Simulation summary

Within GAM, Rh₃Ir (Pm3̄m) (-1.5% [001] uniaxial strain) is found to have a N(E) within ~0.2 eV of E_F of 1.462 states/eV per atom, an average Fermi velocity of 4.446 10⁵ m/s, an E_strain of 3.325 meV/atom and a σ (uniaxial, tension positive) of -4.462 GPa.

LiCdInSe3 (Cm) (-1.2% biaxial strain in the (001) plane) was studied in HSE06 hybrid DFT, where its calculated band gap E_g equals 2.04 eV.

SrPdH₄ (Immm) ([001], [100] shear strain component = +4.5%) was studied in HSEsol, where its calculated direct band gap equals 3.154 eV, its E_strain equals 0.845 meV/atom and its shear stress component equals 0.505 GPa.

Hf₂CdN (Cmcm) was studied in HSE06 hybrid DFT, where its lowest optical phonon frequency at Γ (imaginary shown as negative) equals 59.10 cm⁻¹.

Y₅Mg (P6̄m2) was studied in HSEsol+SOC, where its N(E) within ~0.2 eV of E_F equals 1.360 states/eV per atom.

TaW₂B₆ (R3̄m) (-1% [112̄0] uniaxial strain) was studied in r2SCAN+SOC, where its cell volume per atom equals 8.9 Å³/atom.

Nb4Cu3 (P6/mmm) was studied in GGA-PBEsol, where its room-temperature resistivity equals 41.9 μΩ-cm.

Within HISS, Ir2Au5 (C2/m) is found to have a calculated band gap E_g of 0.00 eV.

CsMgZnBO₃Br₂ (R3) was studied in GGA-PBEsol, where its E_form equals -2.07 eV atom⁻¹.

Within PET-OMat-S (machine-learned potential), BAl₃P₃Sb (Amm2) is found to have a lowest optical phonon frequency at Γ (imaginary shown as negative) of 85.05 cm⁻¹.

Within GGA-PBEsol, NbNi₂Si₂ (I4/mmm) is found to have an incompressibility of 209 GPa.

Within TASK, RbAuO₂ (C2/m) (in the KAuO₂ lattice) is found to have an energy at which optical absorption first reaches 10 per micrometre of 3.606 eV, a R(589 nm) of 12.87 %, an index of refraction n for 589 nm light of 2.119, a k (589 nm) of 0.002, an index of refraction n for 193 nm light of 1.305 and a k (193 nm) of 0.822.

Within PET-OMAD-S (machine-learned potential), magnesite (MgCO₃) (R3̄c) (under an applied pressure of 15 GPa) (remark: without LO-TO splitting) is found to have a highest Γ-point phonon frequency of 1500 cm⁻¹. Measurements on MgCO3 (R-3c) at ambient pressure find a highest zone-centre phonon of 1446 cm⁻¹ (single crystal, Raman).

Within GGA-PBEsol, NaFeO₆I (P312) is found to have an E_form of -1.01 eV atom⁻¹.

Lu₃As₂Bi (P3̄m1) was studied in r2SCAN meta-GGA, where its cell volume per atom equals 24.9 Å³/atom.

Cd₂ZnSeTe₂ (I4̄m2) ([001], [100] shear strain component = +3.6%) was studied in PET-OMat-S+D3(BJ) (machine-learned potential) (remark: without LO-TO splitting), where its highest Γ-point phonon frequency equals 188 cm⁻¹.

Sr₂Mn₂OSe₂F₂ (I4/mmm) was studied in r2SCAN meta-GGA, where its calculated band gap E_g equals 1.41 eV.

NiAl₃ (C2/m) (-1% [100] uniaxial strain) was studied in MEAM (force field) (remark: doubtful: it relaxed to a cell whose proportions differ from the given one's by over 8%), where its lowest optical phonon frequency at Γ (imaginary shown as negative) equals 149.1 cm⁻¹.

YScAlN3 (P3m1) (+1% uniaxial strain along [0001]) was studied in LAK, where its hole effective mass (harmonic mean over directions) equals 0.451 m₀, its E_strain equals 1.506 meV/atom and its σ (uniaxial, tension positive) equals 4.162 GPa.

CaMnRhP2 (I-4m2) was studied in MACE-MPA-0 (machine-learned potential), where its lowest optical phonon frequency at Γ (imaginary shown as negative) equals 143.9 cm⁻¹.

Ge2Si (P-3m1) (+0.75% biaxial strain in the (0001) plane) was studied in HSE06 hybrid DFT, where its calculated direct band gap equals 1.092 eV.

InGa2AlSb4 (P-42m) was studied in HSE06 hybrid DFT, where its calculated band gap E_g equals 0.77 eV.

KNaGe₂H₆ (Pm) was studied in PET-MAD-S 1.6 (machine-learned potential) (remark: doubtful: it relaxed to a cell whose proportions differ from the given one's by over 8%), where its incompressibility equals 8 GPa.

CaPt2BP (I4mm) (on the lattice of CaCo2BP) was studied in GGA-PBEsol, where its N(E) within ~0.2 eV of E_F equals 0.303 states/eV per atom, its orientationally averaged unscreened plasma frequency equals 5.091 eV, its intraband plasma frequency ω_p (E ∥ ab) equals 4.019 eV, its intraband plasma frequency ω_p (E ∥ c) equals 6.742 eV, its ρ_0λ averaged over transport directions equals 12.75 10⁻¹⁶ Ω m² and its ρλ perpendicular to the c-axis equals 18.23 10⁻¹⁶ Ω m².